How well do first-principles methods describe Nd2Mn3Cu9As7 (P-6)?

Volume: calculated: r²SCAN 16.02 Å³/atom | measured: 16.05 Å³/atom (173 K, diffraction)